According to DFT (PBEsol), BaCa2La [P4/mmm] has a θ<sub>D</sub> from the mean sound velocity of 162.2 K.
According to r²SCAN+D3(BJ), 1T-NbTe<sub>2</sub> (uniaxial [11-20] strain of +0.75%) has a ⟨ε<sub>⊥</sub>⟩ of -0.202 %.
According to r²SCAN+rVV10, ilmenite-type TiNiO<sub>3</sub> (uniaxial strain ∥ [1-100]: +4.5%, transverse dimensions constant) (remark: not the ground state) has a net magnetic moment μ of 0.4 Bohr magnetons per atom. In experiments on unstrained TiNiO3 (R-3), the saturation moment per atom is 0.446 μB (in a saturating field, 1.5 K, pulsed-field magnetisation).
At the HSE06 hybrid DFT level, Cd<sub>2</sub>RhMg<sub>3</sub> [P4/mmm] shows a computed VBM–CBM gap of 0.0 eV.